Calculated properties

1. COS [R3m], at 1.5 GPa: optB88-vdW volume 18.0 Å³/atom
2. NbOBr3 [Aem2]: PET-OMat-S+D3(BJ) (machine-learned potential) volume 31.5 Å³/atom
3. Ti2ZrRuN4 [P-6m2], at 3 GPa: r2SCAN+SOC volume 10.4 Å³/atom
4. Co₂TiCu₂ [R-3m]: PBEsol volume 11.6 Å³/atom
5. Rh₃AgCu₂Al₂ [Pmmm], +1.6% uniaxial strain along [010]: r2SCAN volume 13.5 Å³/atom
6. PbHg₄S₅ [I4/mmm]: PBEsol volume 21.4 Å³/atom
7. PdCo7Ge4 [P-3m1]: MACE-MPA-0 (machine-learned potential) volume 12.1 Å³/atom
8. Mg₃MnO₄ [Cmmm]: r2SCAN (remark: not the ground state) volume 9.7 Å³/atom
9. HfTiGe [P-62m], +1% uniaxial strain along [11-20]: PBEsol volume 17.3 Å³/atom
10. CdSnZn₂Te₄ [I-4]: LDA volume 31.7 Å³/atom
11. ScPd₅Ge₂ [Immm]: PET-OMat-S (machine-learned potential) volume 16.8 Å³/atom
12. MgHfPtZn [F-43m]: r2SCAN volume 16.9 Å³/atom
13. InZr₃C₂ MAX phase: r2SCAN volume 16.7 Å³/atom
14. C₃Cl₃BrN₂S₃ [P2₁/m]: HSE06+D3(BJ) volume 21.3 Å³/atom
15. ordered Ge₀.₈Si₀.₂C [R3m], at 8 GPa: r2SCAN+rVV10 volume 11.4 Å³/atom
16. LiCN [Pnma]: PBEsol volume 17.4 Å³/atom; vs experiment: volume 17.69 Å³/atom (diffraction)
17. NbO [Pm-3m], -1.5% uniaxial strain along [111]: PET-OMAD-S (machine-learned potential) volume 12.2 Å³/atom; vs experiment: unstrained NbO (Pm-3m): volume 12.44 Å³/atom (diffraction)
18. CuGa2PSe2 [I-4m2]: LDA volume 20.6 Å³/atom
19. Sc₄PtNi₂Al [R-3m], -1% biaxial strain in the (0001) plane: SG4 volume 16.7 Å³/atom
20. Sn₆S₅ [C2/m]: PET-OMat-S (machine-learned potential) volume 25.3 Å³/atom
21. Ti5Co3 [P4/mmm], at 12 GPa: PBEsol volume 12.6 Å³/atom
22. GeSe [P6₃/mmc], at 1 GPa: PBEsol volume 21.5 Å³/atom; vs experiment: GeSe (Pnma) at ambient pressure: volume 22.91 Å³/atom (diffraction)
23. Hf₃TaSiGe [Ama2]: PET-OMat-S (machine-learned potential) volume 18.4 Å³/atom
24. Hg2SSe [P3m1]: Stillinger-Weber (force field) volume 26.6 Å³/atom
25. Ba3La6Fe2Co [P-31m]: PBEsol volume 33.7 Å³/atom
26. SbOBr [P4/nmm], +1.5% biaxial strain in the (001) plane: r2SCAN+rVV10 volume 20.0 Å³/atom
27. TiC [P6₃/mmc], at 4 GPa: MEAM (force field) volume 10.9 Å³/atom; vs experiment: TiC (Fm-3m) at ambient pressure: volume 10.13 Å³/atom (diffraction)
28. SnGe₂C₃Si₂ [P1]: N12 volume 13.9 Å³/atom
29. TiV₂CrN₄ [Imma], Imma order with 62% unlike pairs: MACE-MPA-0 (machine-learned potential) volume 8.7 Å³/atom
30. Ag₂ZnSiS₂Te₂ [Pm]: PBEsol volume 24.1 Å³/atom
31. Co₃Si [Pm-3m], spins alternating (111) planes: PBEsol volume 10.1 Å³/atom
32. In₂Al₄As₃Sb₃ [P3m1]: LDA volume 27.3 Å³/atom